With r²SCAN, we obtain for Sr2GeO4 (strontium orthogermanate) (space group P21/m) (at 2 GPa) a longest distance from O to its first shell of neighbours of 1.762 Å and a change in volume of -3.192 %. With LDA, we obtain for Ga2AlAsSb2 (space group P3m1) (uniaxially strained by +2.25% along [0001]) a calculated band gap of 0.00 eV. With GGA-PBEsol, we obtain for Lu5ScWO12 (space group P1) a static dielectric constant of 24.5. Calculations on NbNiGe (space group I4/mmm) with vdW-DF-cx yield a density of states within about 0.2 eV of the Fermi level of 0.717 states/eV per atom. Calculations on NbCuZn2 (space group P4/mmm) with r²SCAN yield a resistivity times mean free path, ρλ (in the basal plane) of 8.731 10⁻¹⁶ Ω m² and a resistivity times mean free path, ρλ (along c) of 17.88 10⁻¹⁶ Ω m². With rVV10, we obtain for PtNiTe4 (space group P2/m) a bulk modulus of 53 GPa. Calculations on Mn6SSe2Te3 (space group Pm) (fixed Mg6SSe2Te3 cell) with GGA-PBEsol yield a lowest optical phonon at the zone centre (negative if imaginary) of 37.22 cm⁻¹. Calculations on CsLaS2 (space group P63/mmc) with HISS yield a calculated band gap of 3.78 eV. Calculations on Ag2ZrP2 (space group P-3m1) with r²SCAN yield a formation energy of -0.51 eV per atom. With r²SCAN, we obtain for Ca2ScN3 (space group Immm) (remark: doubtful: a missing or small moment may come from starting with too little spin, or none) a density of states within about 0.2 eV of the Fermi level of 0.951 states/eV per atom, a Drude plasma energy (mean over directions) of 3.661 eV and a resistivity times mean free path, ρλ (mean over directions) of 10.39 10⁻¹⁶ Ω m². With DD-RSH-CAM, we obtain for rhombohedral indium monoselenide a calculated band gap of 1.48 eV. As measured, InSe (R3m) has a band gap of 1.25 eV (γ, single crystal, 298 K, PL peak energy, exfoliated multilayer flake about 20 nm thick, photoluminescence). Calculations on Ga3P2Sb (space group I-4m2) (+2.4% biaxial strain in the (001) plane) with r²SCAN (remark: without LO-TO splitting) yield a highest zone-center phonon frequency of 338 cm⁻¹. In experiments on Ga3P2Sb (alloy, F-43m), the highest zone-centre phonon is 335 cm⁻¹ (film, Raman scattering). With r²SCAN, we obtain for CdZn4STe4 (space group I-4) a volume of 27.6 Å³ per atom. Calculations on Sn2GeSi5 (space group P-42m) with TPSS yield a formation energy of 0.14 eV per atom. Calculations on ScRuNiAl (space group F-43m) with r²SCAN yield a volume of 14.1 Å³ per atom. Calculations on SrPbAs (space group Cmcm) with r²SCAN yield a density of states within about 0.2 eV of the Fermi level of 0.322 states/eV per atom.